Calculated properties

According to r2SCAN, Nb6Mn6Ge3SiBAs (space group P3) has a K0 of 162 GPa.

According to r2SCAN, Cu2Be (space group Fd-3m) has a mass density of 7.28 g/cm^3, a formation energy with respect to competing phases of 76 meV atom⁻¹, an E_coh of 3.86 eV/atom and a total density of states (TDOS) at EF of 0.25 per eV per atom.

According to r2SCAN, alpha-LiSiON has an average volume per atom of 10 Å3/atom.

At the r²SCAN+U level, AlV2O5 (space group C2/c) shows a maximum local magnetic moment of 1.37 μB, a μ_0M_s of 0.00 T and an E(lowest non-FM order) − E(FM) of -6.8 meV per magnetic atom.

At the r²SCAN+rVV10 level, CaMoO3 (space group Pbcm) shows an average volume per atom of 12 Å3/atom. In experiments on CaMoO3 (Pnma), the volume is 11.84 Å³/atom (diffraction).

According to r2SCAN, Ag2CuSO3F4 (space group P1) (remark: the magnetic order is undecided) has a total magnetic moment per atom of 0.1 μB/atom.

At the r2SCAN level, Ga2Ge7 (space group P-3m1) shows an average volume per atom of 22 Å3/atom.

According to r2SCAN, ZnAlGeN3 (space group Pna21) has an average volume per atom of 11 Å3/atom.

At the r²SCAN+rVV10 level, Al2Te5 (space group C2/m) shows a K0 of 20 GPa.

At the r²SCAN+rVV10 level, LiBiO2(OH)2 (space group P21/c) shows a formation enthalpy of -1.3 eV/atom.

At the r²SCAN+rVV10 level, NiS (space group Pmma) shows an average volume per atom of 17 Å3/atom. As measured, NiS (R3m) has a volume of 14.02 Å³/atom (diffraction).

At the r2SCAN level, Cs3RbAu4 (space group P-3m1) shows a mass density of 5.71 g/cm^3, a formation energy with respect to competing phases of 83 meV atom⁻¹ and an E_coh of 2.33 eV/atom.

At the r²SCAN+U level, Ga2GeO5 (space group Pmmn) shows a formation enthalpy of -2.0 eV/atom.

At the r2SCAN level, Li3AlS2 (space group P-3m1) shows a total magnetic moment per atom of 0.0 μB/atom.

At the r2SCAN level, TaNb4Mn4P4(310) surface (space group I4/m) shows a specific surface energy of 2.2 J m⁻².

At the HSE06 level, NaFeAlH6 (space group P312) shows a calculated smallest direct gap of 3.51 eV.